DFT results

crystal  space group  system  theory  remark  result  measured
Ca<sub>3</sub>VN<sub>3</sub>  Cmcm, #63  Cd-for-vanadium substitution, 1/4 substitution  r2SCAN+rVV10  -  computed widest band gap in the vicinity of the Fermi level 0.395 eV; computed highest occupied to lowest unoccupied eigenvalue gap 0.395 eV  -
Na<sub>2</sub>LiScCl<sub>6</sub>  R3, #146  -  DD-RSH-CAM  -  computed widest band gap in the vicinity of the Fermi level 8.190 eV; computed highest occupied to lowest unoccupied eigenvalue gap 8.190 eV  -
SiO2  I-42d  Pt substituting for Si, 1 in 16  DFT (r2SCAN)  -  computed widest band gap in the vicinity of the Fermi level 1.719 eV; computed highest occupied to lowest unoccupied eigenvalue gap 0.933 eV  undoped SiO2 (amorphous, fused silica): band gap 9.0 eV (298 K)
Rb<sub>3</sub>TaS<sub>2</sub>Se<sub>2</sub>  Fmm2, #42  neutral missing Rb atom (next to 4 S and 2 Se), 32 atoms per supercell  DD-r2SCANH  doubtful: the run may have ended in a false, metastable or unconverged electronic or spin state  computed widest band gap in the vicinity of the Fermi level 3.564 eV; computed highest occupied to lowest unoccupied eigenvalue gap 0.000 eV  -
Ba<sub>2</sub>InGaO<sub>5</sub>  Ima2, #46  Al-for-Ga substitution, 1/4 substitution  DSH  -  computed widest band gap in the vicinity of the Fermi level 4.314 eV; computed highest occupied to lowest unoccupied eigenvalue gap 4.314 eV  -
SnGe<sub>5</sub>SeTe<sub>5</sub>  P1, #1  Ga-for-Ge substitution (site 4 of 5), 1/10 substitution  hybrid DFT (HSE06)  -  computed widest band gap in the vicinity of the Fermi level 0.435 eV; computed highest occupied to lowest unoccupied eigenvalue gap 0.000 eV  -
MoS<sub>2</sub>Cl<sub>3</sub>  P2<sub>1</sub>/c, #14  -  TASK  -  computed widest band gap in the vicinity of the Fermi level 1.788 eV; computed highest occupied to lowest unoccupied eigenvalue gap 1.788 eV  -
Y<sub>2</sub>Sc<sub>2</sub>GaN<sub>5</sub>  R-3m, #166  -  hybrid DFT (HSE06)  -  computed widest band gap in the vicinity of the Fermi level 1.325 eV; computed highest occupied to lowest unoccupied eigenvalue gap 1.325 eV  -
chalcopyrite ZnSnAs<sub>2</sub>  -  Mg-for-Zn substitution, 1/8 substitution  hybrid DFT (HSE06)  -  computed widest band gap in the vicinity of the Fermi level 0.720 eV; computed highest occupied to lowest unoccupied eigenvalue gap 0.720 eV  undoped ZnSnAs2 (I-42d): band gap 0.7 eV
Ba<sub>2</sub>FeTaO<sub>6</sub>  Fm-3m, #225  neutral Fe on the Ta site, 40 atoms per supercell  hybrid DFT (HSE06)  not the ground state  computed widest band gap in the vicinity of the Fermi level 1.399 eV; computed highest occupied to lowest unoccupied eigenvalue gap 1.399 eV; total magnetic moment per cell 23 Bohr magnetons; highest spin moment of any atom 4.235 Bohr magnetons  -
Li3NbO4  I-43m  -  WC  -  computed widest band gap in the vicinity of the Fermi level 4.017 eV; computed highest occupied to lowest unoccupied eigenvalue gap 4.017 eV  -
Ge2Si5  C2/m  -  hybrid DFT (HSE06)  -  computed widest band gap in the vicinity of the Fermi level 1.015 eV; computed highest occupied to lowest unoccupied eigenvalue gap 1.015 eV  -
LuAlB2O6  R-3  Sn substituting for Al, 1 in 4  vdW-DF2  -  computed widest band gap in the vicinity of the Fermi level 3.164 eV; computed highest occupied to lowest unoccupied eigenvalue gap 0.031 eV  -
ilmenite-type MgTiO<sub>3</sub>  -  -  hybrid DFT (HSE06)  -  computed widest band gap in the vicinity of the Fermi level 5.331 eV; computed highest occupied to lowest unoccupied eigenvalue gap 5.331 eV  band gap 3.7 eV (298 K)
CsBr<sub>3</sub>  Pnma, #62  Se-for-Br substitution (4-fold site), 1/24 substitution  hybrid DFT (HSE06)  -  computed widest band gap in the vicinity of the Fermi level 1.880 eV; computed highest occupied to lowest unoccupied eigenvalue gap 1.880 eV; total magnetic moment per cell 1 Bohr magnetons; highest spin moment of any atom 0.434 Bohr magnetons  -
MgSnPAs  I212121  Bi substituting for Sn, 1 in 8  hybrid DFT (HSE06)  -  computed widest band gap in the vicinity of the Fermi level 0.604 eV; computed highest occupied to lowest unoccupied eigenvalue gap 0.000 eV  -
MgBeSn<sub>2</sub>P<sub>4</sub>  I-4, #82  -  DFT (r2SCAN)  -  computed widest band gap in the vicinity of the Fermi level 1.471 eV; computed highest occupied to lowest unoccupied eigenvalue gap 1.471 eV  -
Cu2Ga2Se3Te  C2  Hg substituting for Ga, 25% Hg  DFT (r2SCAN)  -  computed widest band gap in the vicinity of the Fermi level 0.372 eV; computed highest occupied to lowest unoccupied eigenvalue gap 0.000 eV  -
ordered MoSe<sub>1.5</sub>Te<sub>0.5</sub>  R3m, #160  neutral missing Te atom, 24 atoms per supercell  hybrid DFT (HSE06)  -  computed widest band gap in the vicinity of the Fermi level 0.786 eV; computed highest occupied to lowest unoccupied eigenvalue gap 0.786 eV  MoSe1.5Te0.5 (alloy, P63/mmc): optical gap 1.42 eV (1 layer, photoluminescence peak)
beta-Si<sub>3</sub>N<sub>4</sub>  P6<sub>3</sub>/m, #176  -  hybrid DFT (HSE06)  -  computed widest band gap in the vicinity of the Fermi level 5.798 eV; computed highest occupied to lowest unoccupied eigenvalue gap 5.798 eV  Si3N4 (amorphous): band gap 5.0 eV (298 K)
MgCd<sub>2</sub>Te<sub>3</sub>  Cc, #9  -  PBE0  -  computed widest band gap in the vicinity of the Fermi level 2.777 eV; computed highest occupied to lowest unoccupied eigenvalue gap 2.777 eV  -
FeSi-type RuSi  -  Au-for-Si substitution, 1/16 substitution  hybrid DFT (HSE06)  -  computed widest band gap in the vicinity of the Fermi level 0.260 eV; computed highest occupied to lowest unoccupied eigenvalue gap 0.000 eV  undoped RuSi (P213): band gap 0.31 eV (activated resistivity)
Pb<sub>5</sub>SnS<sub>2</sub>Te<sub>4</sub>  Pm, #6  Bi-for-Pb substitution (site 3 of 5), 1/10 substitution  hybrid DFT (HSE06)  -  computed widest band gap in the vicinity of the Fermi level 0.630 eV; computed highest occupied to lowest unoccupied eigenvalue gap 0.000 eV  -
MgCu<sub>2</sub>SiS<sub>4</sub>  Pmn2<sub>1</sub>, #31  Sb-for-Mg substitution, 1/4 substitution  DD-r2SCANH  -  computed widest band gap in the vicinity of the Fermi level 1.705 eV; computed highest occupied to lowest unoccupied eigenvalue gap 1.705 eV; total magnetic moment per cell 1 Bohr magnetons; highest spin moment of any atom 0.347 Bohr magnetons  undoped MgCu2SiS4 (Pmn21): band gap 3.2 eV (powder, UV/Vis/NIR diffuse reflectance)